Simulation summary

According to phonons alone in PBEsol, at 300 K, LiPd3H2 (Cmmm, no. 65) has a mean free path of electrons at 300 K of 11.5 nm.
According to r2SCAN, ZrCl4 (P2/c, no. 13) has an electronic permittivity of 3.15.
At the r²SCAN+rVV10 level, KGaBr4 (I41/a) shows a highest vibration at Γ, without the longitudinal shift of 272 cm⁻¹, a strongest Raman line between 120 and 400 cm⁻¹ of 203 cm⁻¹, a scattering efficiency of the strongest Raman line between 120 and 400 cm⁻¹ of 262.1 10⁻⁹ per cm and steradian, a scattering efficiency of all the Raman lines between 120 and 400 cm⁻¹, longitudinal ones aside of 310.9 10⁻⁹ per cm and steradian and a share of the strongest Raman line between 120 and 400 cm⁻¹ in the spectrum's area of 43 %.
According to HSE06, Mg6GeN2S (P4/mmm, no. 123) has a theoretical least direct gap of 0.46 eV and a density of 3.12 g/cm³.
According to r²SCAN+rVV10, NZP (NaZr2(PO4)3) has a volume of 14.1 Å³ per atom. In the lab, it shows a volume of 14.15 Å³/atom (diffraction).
At the PBEsol level, TiCuGa2 (P4/mmm, no. 123) shows a resistivity at 300 K of 12.5 μΩ cm.
At the r2SCAN level, Ca2ScAsO6 (C2/m, no. 12) shows a volume of 11.2 Å³ per atom.
According to GW (G0W0@r²SCAN), KCd(NO2)3 (R3, no. 146) has a theoretical band gap of 5.64 eV.
At the r²SCAN+rVV10 with independent particles and G0W0's gap, at 230 nm level, MgTeCl6 (P-31m, no. 162) shows a birefringence at 230 nm, if that lies below the direct gap of 0.546 and a refractive index at 230 nm, if that lies below the direct gap of 2.86.
At the r²SCAN+rVV10 level, rocksalt NaH shows a density of 1.46 g/cm³, an energy above competing phases of -298 meV/atom and a cohesive energy of 2.03 eV/atom. Experimentally, it has a density of 1.39 g/cm³ (relative density) and a cohesive energy of 91.8 kcal/mol (298 K).
According to HSE06, SrSnO3 (Imma) has a theoretical band gap of 3.47 eV. As measured, SrSnO3 (Pnma) has a band gap of 4.0 eV (approximate value).
According to a fit to the RPA's screening (on r²SCAN's bands), CaCd2P2 (P-3m1, no. 164) has an inverse range of the screening of 1.25 Å⁻¹.
At the isotropic Eliashberg theory in PBEsol level, CaPdBN (P4/nmm, no. 129) shows a superconducting temperature by isotropic Eliashberg theory of 0.2 K.
At the r²SCAN+rVV10 level, NaCaBe2As4 (P4mm) shows a net magnetic moment of 0.00 μB per atom.
At the HSE06, on the structure from r²SCAN level, LiBi(CO3)2 (P2_1/m, no. 11) shows an electronic permittivity in HSE06 of 3.45.
According to r²SCAN+rVV10, CsHg2AsI2 (P-4m2, no. 115) has a theoretical band gap of 0.82 eV.
According to r²SCAN, of the electrons alone, at long wavelengths, SrS4O13 (C2/c, no. 15) has a birefringence of 0.061 and a refractive index of 1.532.
According to HSE06, AgCuI2 (P-4m2) has a net magnetic moment of 0.00 μB per atom.
At the r2SCAN level, NaHSe (R3m, no. 160) shows a mean electron effective mass of 0.29 electron masses.
According to r2SCAN, h-ZrRuP (P-62m, no. 189) has a formation energy of -1.20 eV per atom.
At the anisotropic Eliashberg theory in PBEsol level, V3Re4Si (R-3m, no. 166) shows a superconducting temperature by anisotropic Eliashberg theory of 1.6 K.
According to HSE06, Tl2PtBr4 (I4/m) has a theoretical band gap of 2.16 eV.
According to r2SCAN, La5ThIn2 (P4/mmm) has a volume of 32.2 Å³ per atom.
At the HSE06 level, KPt5(CN)11 (C2, no. 5) shows a theoretical least direct gap of 4.23 eV and a theoretical band gap with spin-orbit coupling of 3.88 eV.